Computed values

1. α-Ga4GeO8 [C2/m], (010) in-plane biaxial strain of -2%: PBE+D3 calculated direct gap Eg,dir 2.449 eV
2. SnGe3O8 [Cmmm], +2.4% uniaxial strain along [010]: PBE+D3 conduction-band effective mass 0.21 m_0
3. Na4BrCl3 [Pm-3m], +3% biaxial strain in the (001) plane: PET-MAD-S 1.6 (machine-learned potential) strain energy 7.193 meV atom⁻¹, average in-plane stress (tensile positive) 1.518 GPa
4. In3Te4 [R-3m]: DFT (LDA) calculated band-gap energy 0.00 eV
5. Pt [Fm-3m]: DFT-PBEsol density of electronic states g(E) within roughly 0.2 eV on either side of the Fermi level 1.789 states/eV per atom, mean magnitude of the group velocity on the Fermi surface 4.355 10⁵ m/s, isotropic shear modulus μ (Hill approximation) 66.12 GPa, Young's modulus E in the Hill approximation 184.5 GPa, elastic modulus C11 360.7 GPa, elastic modulus C12 258.1 GPa; vs measured: shear modulus 60.9 GPa (fcc, 298 K, annealed), Young's modulus 168 GPa (293 K), C11 347 GPa (fcc), C12 250.7 GPa (single crystal, 300 K)
6. AgScNb2O7 [I-4m2], pressure: 2.5 GPa: PW91 calculated direct gap Eg,dir 0.707 eV
7. GeO2 [P6_3/mmc]: DFT-PBEsol conduction-band effective mass 0.33 m_0
8. BaCaRu2O6 [Imm2]: DFT-PBE net magnetic moment μ 0.39 μ_B/atom
9. TaSi3C4 [P3m1]: PET-OMAD-S (machine-learned potential) lowest zone-center optical phonon frequency (negative if imaginary) 54.74 cm^-1
10. matlockite (PbFCl) [P4/nmm], uniaxial ε_[001] = -4.5%, ε⊥ = 0: HSE06@PBE calculated band-gap energy 4.47 eV; vs measured: unstrained PbFCl (P4/nmm): band gap 5.2 eV (single crystal, reflection spectroscopy)
11. LaBiAl2O6 [I-42m]: PBE0@PBE calculated band-gap energy 4.55 eV
12. TiSnSSe3, freestanding sheet, uniaxially strained by +3% along a shortest lattice vector, transverse dimensions unchanged: DFT (LDA) work function φ 5.97 eV